Simulation summary

crystal	space group	system	experiment	method	remark	result
LiInO2(11-20) surface	R-3m	9.5 Å slab	bulk LiInO2 (tetragonal, I41/amd): band gap 4.0 eV (powder, UV-vis diffuse reflectance)	DFT (LDA)	-	calculated electronic band gap 1.53 eV
Sn2SeS3	-	neutral S-on-Sn antisite (next to 4 S and 2 Se) in a sheet, 36-atom cell	-	DFT-PBE	-	valence band maximum below the vacuum level 6.51 eV
P	-	substitutional antimony dopant (SbP) in a sheet, x_Sb = 3.12%	-	revTPSS	doubtful	valence band maximum below the vacuum level 6.20 eV
Pd3PtAs8	R-3	-	-	DFT-PBEsol	-	E_f -0.40 eV/atom
Ge3C(11-20) surface	P-6m2	9.1 Å slab	-	DFT (r2SCAN)	doubtful: the gap is so narrow that the bands may be crossed or inverted	calculated direct band gap 0.332 eV
zinc-blende Si0.5Ge0.5	-	-	-	DFT (LDA)	-	volume 20.6 Å³/atom
marcasite-type FeP2(010) surface	-	16.8 Å slab	-	LAK	doubtful	E_vac − E_CBM 5.10 eV
AlBP2(010) surface	Cm	6.6 Å slab	-	DFT-PBEsol	-	E_vac − E_CBM 4.40 eV
CSi3(11-20) surface	R3m	5.1 Å slab	-	DFT-PBEsol	-	electronic density of states near the Fermi level (within about 0.2 eV) 0.377 states/eV per atom
GeCrTe3	-	germanium-site aluminum (AlGe) in a sheet, sublattice concentration 1/6	-	SevenNet-0 (machine-learned potential)	-	substitution energy -0.50 eV
Ta3B4	Immm	-	a = 3.133 Å (on the paper's own axes), density 13.6 g/cm³ (δ, orthorhombic, theoretical density)	DFT-PBEsol	-	a-axis lattice constant 3.126 angstrom; unit-cell edge length b 3.272 angstrom; unit cell dimension c 13.98 angstrom; density 13.61 g/cm3; average nearest-neighbor distance 2.059 angstrom; minimum nearest-neighbour distance 1.798 angstrom
VO2	-	(100)-oriented slab, slab thickness of about 11 Å	-	PW91	-	calculated electronic band gap 0.00 eV
zinc-blende AlAs	F-43m	(110) surface, 10.0 Å film	bulk AlAs (zincblende, F-43m): smallest direct gap 3.1 eV (low temperature)	hybrid DFT (HSE06)	-	calculated direct band gap 1.907 eV
2H-WSSe	P6_3mc	two-dimensional crystal, 2-layer slab	-	PBE+D3(BJ)	doubtful	valence band maximum below the vacuum level 4.31 eV
ordered Mg0.4Zn0.6O	R3m	neutral interstitial magnesium (Mg_{i}), calculated in a cell of 30 atoms	-	DFT-PBE	-	largest host-atom relaxation distance 0.820 angstrom
thortveitite-type Cd2V2O7	-	-	Cd2V2O7 (P-1): volume 12.79 Å³/atom (296 K, diffraction)	PET-MAD-S 1.6 (machine-learned potential)	-	volume 14.0 Å³/atom
Ag5AuInSn	I212121	-	-	DFT (LDA)	doubtful	electronic density of states near the Fermi level (within about 0.4 eV) 0.312 states/eV per atom
dhcp Al	-	substitutional lead dopant (PbAl) (site 2 of 2), sublattice concentration 1/36	-	DFT-PBE	-	a-axis lattice constant 2.880 angstrom; unit cell dimension c 9.511 angstrom; average distance from the dopant site to its 12 nearest neighbors 2.994 angstrom; atomic volume change ΔΩ/Ω_0 3.035 %
AlN	-	two-dimensional crystal	-	DFT-PBEsol	-	calculated electronic band gap 2.97 eV
MoSiC2	P63mc	-	-	rev-vdW-DF2	doubtful: it includes the strain energy of another functional's geometry	E_f 0.23 eV/atom
PbTiO3	Cmm2	titanium-site indium (InTi), biaxial ε_∥ = -0.5% on (110), 16.7% In	-	optB88-vdW	-	calculated width of the largest electronic gap close to E_F 2.095 eV; calculated occupied-unoccupied gap 0.000 eV
MnFeNi	P3m1	iron-site chromium (CrFe), x_Cr = 25%	-	DFT-PBEsol	-	electronic density of states near the Fermi level (within about 0.4 eV) 1.315 states/eV per atom
ilmenite-type LiNbO3	R-3	Zr substituting for Nb, 1 in 8	undoped LiNbO3 (R3c): optical gap 3.81 eV (powder, direct allowed Tauc fit, UV-Visible Tauc plot)	DFT-PBEsol	-	calculated width of the largest electronic gap close to E_F 3.866 eV; calculated occupied-unoccupied gap 0.000 eV
ZrTa2C3(001) surface	Immm	19.3 Å slab	-	DFT (r2SCAN)	-	electronic density of states near the Fermi level (within about 0.2 eV) 0.281 states/eV per atom
ordered TiSi0.5Ge0.5	C2/m	-	-	DFT-PBEsol	-	E_f -0.57 eV/atom
TiTaS2(100) surface	Imm2	8.2 Å slab	-	DFT-PBEsol	doubtful: it includes the strain energy of another functional's geometry	surface energy per unit area 1.83 J/m²
ordered W0.5Mo0.5Se2	-	selenium-site antimony (SbSe) (next to 2 Mo and 1 W) in a sheet, sublattice concentration 1/24	-	PET-OMat-S (machine-learned potential)	-	substitution energy 1.44 eV
W4S3O5	Cm	sheet, 2 layers	-	r2SCAN+rVV10	-	electron band mass 0.37 m_0
rock-salt ZrN(110) surface	Fm-3m	13.0 Å slab	-	DFT-PBEsol	-	electronic density of states near the Fermi level (within about 0.2 eV) 0.446 states/eV per atom
tetragonal SnP	-	-	-	PW91	-	electronic density of states near the Fermi level (within about 0.2 eV) 0.246 states/eV per atom; average Fermi velocity 13.71 10⁵ m/s
ZnCd3Ge2Si2O12	P1	-	-	mBJ	-	reciprocal of the direction-averaged inverse hole effective mass 1.998 m_0
In2GaSb3	P3m1	neutral vacant indium site (VIn) (site 1 of 2), calculated in a cell of 24 atoms	-	DFT-PBEsol	-	electronic density of states near the Fermi level (within about 0.4 eV) 0.389 states/eV per atom